First-principles data

At the optB86b-vdW level, CrIr2 in P-62m shows a N(E) within ~0.4 eV of EF of 0.976 states/eV per atom.
According to r²SCAN, a S substitutional on O in INaO6Pd in P312 (5.56% S-doped) has a calculated largest gap near EF of 1.351 eV and a calculated HOMO-LUMO energy gap ΔEHL of 1.351 eV.
At the GGA-PBEsol level, YCu2Al2 in Fmmm shows a unit cell dimension a of 5.895 Å, a lattice constant b of 5.914 Å, a density of 5.246 g cm⁻³, a mean nearest-neighbour distance of 2.560 Å and a mean separation ⟨d⟩ between aluminum and its 5 closest neighbors of 2.427 Å.
At the DD-r2SCANH level, Sc2ZnO4 in Fd-3m shows a calculated largest gap near EF of 5.956 eV and a calculated HOMO-LUMO energy gap ΔEHL of 5.956 eV.
At the PET-MAD-S 1.6+D3(BJ) (machine-learned potential) level, a sheet of TeO3 in C2/m (1 layer) shows a cleavage energy of 0.21 J m-2.
According to GGA-PBEsol, Fe2GeMn in F-43m has a N(E) within ~0.2 eV of EF of 1.098 states/eV per atom, a ⟨vF⟩ of 1.664 10⁵ m/s, a spin polarisation in the vicinity of the Fermi level of 47.07 %, a G_Hill of 102.5 GPa, a polycrystalline Young's modulus (Hill) of 267.8 GPa and an elastic modulus C11 of 305.9 GPa.
At the DFT-LDA level, a neutral Ti interstitial in Ti6N in P-31m (28-atom cell) shows a N(E) within ~0.4 eV of EF of 0.993 states/eV per atom.
Experiment gives CoGeMn (P63/mmc) a = 4.067, c = 5.284 Å (neutron diffraction). According to GGA-PBEsol, CoGeMn in P63/mmc has a unit cell dimension a of 4.021 Å, a unit-cell edge length c of 5.021 Å, a density of 8.812 g cm⁻³, a mean nearest-neighbour distance of 2.384 Å and a shortest interatomic distance d_min of 2.321 Å.
At the r2SCAN+D3(BJ) level, Hf2NbSnS8 in P2/m shows a mean interlayer distance of 5.872 Å.
At the r²SCAN level, the ordered Hf0.8Zr0.2C(110) surface in I4/m (slab thickness = 15.5 Å) shows a work function of 3.82 eV.
At the BEEF-vdW level, a neutral Sc-on-Ga antisite in ordered ScIn0.8Ga0.2 in P4/mmm (40-atom cell, μi = μi(pure element)) (remark: doubtful: it includes the strain energy of another functional's geometry) shows a ΔEf of 1.46 eV.
At the r²SCAN level, the GaRuScZr(110) surface in P4mm (slab thickness = 4.6 Å) shows a specific surface energy of 1.68 J m-2.